DFT results

According to r²SCAN, AlPS3Se (P1) (ε_biax = -0.8% in the (001) plane) has a static dielectric constant κ of 7.
According to PBEsol, AlGaO6W (P-31c) has a static dielectric constant κ of 31.
At the PBEsol level, Cl3Cs2K (P-3m1) shows a static dielectric constant κ of 6.
At the r²SCAN level, CaO6V2 (C2/m) (uniaxial [001] strain of +0.5%) shows a static dielectric constant κ of 11. Experiment gives unstrained CaO6V2 (C2/m) a static permittivity of 10.2 (powder, microwave dielectric measurement).
According to r2SCAN+D4, Na3TeF (Pm-3m) (at 6 GPa) has a static dielectric constant κ of 7.
According to PBEsol, Se3Y2 (C2/c) (remark: doubtful) has a static dielectric constant κ of 18.
At the r2SCAN+D3(BJ)-ATM level, GeO8Sn3 (P-4m2) (ε_biax = +1% in the (110) plane) shows a static dielectric constant κ of 14.
According to r²SCAN, BiBr6CsMg (P312) has a static dielectric constant κ of 8.
According to r²SCAN, HgMg2Te4Zn (Pmm2) (ε_biax = -0.8% in the (100) plane) has a static dielectric constant κ of 11.
According to PBEsol, Be2Zn4Se2TeS3 (Cm) has a static dielectric constant κ of 9.
According to r²SCAN, Cd2Se4Sn (I-42m) has a static dielectric constant κ of 10.
According to PBEsol, AsBe2Li2P (P4mm) has a static dielectric constant κ of 15.
According to r²SCAN, CK4N4Si (C2/m) has a static dielectric constant κ of 7.
According to r²SCAN, Cl8Hg2PdRb2 (C2/m) (applied [010]–[001] shear of +0.75%) has a static dielectric constant κ of 8.
At the PBEsol level, moganite (O2Si) (ε_biax = +3% in the (100) plane) shows a static dielectric constant κ of 4. Experimentally, unstrained O2Si (phase not stated) has a static permittivity of 3.9.
According to r²SCAN, In5GaAl2O12 (P1) has a static dielectric constant κ of 12.
According to PBEsol, LiS2Y (R-3m) has a static dielectric constant κ of 18.
According to PBEsol, CsKMg4Rb2Sb4 (I4mm) (remark: doubtful) has a static dielectric constant κ of 13.
At the PBEsol level, Ba3O9TiZr2 (P-3m1) shows a static dielectric constant κ of 97.
According to PBEsol, Ba8Si3GeO16 (Pm) has a static dielectric constant κ of 18.
At the PBEsol level, Li2Sc2Se3Te (C2) shows a static dielectric constant κ of 8.
At the r²SCAN level, KMg2NaP2 (P4mm) shows a static dielectric constant κ of 14.
According to r²SCAN, Ga2O3 (R-3) (pressure: 6 GPa) has a static dielectric constant κ of 14. When Ga2O3 (β, monoclinic, C2/m) at ambient pressure is measured, the static permittivity is 10.
At the r²SCAN level, AuCsMgSe2 (Cmme) shows a static dielectric constant κ of 9.